At the HSE06 level, the barium zinc silicide BaZnSi3 (I4mm) shows a calculated band-gap energy of 0.00 eV. As measured, PbS0.5Se0.5 (alloy, Fm-3m) has a band gap of 0.33 eV (300 K). According to HSE06, ordered PbS0.5Se0.5 (C2/m) has a calculated band-gap energy of 0.86 eV.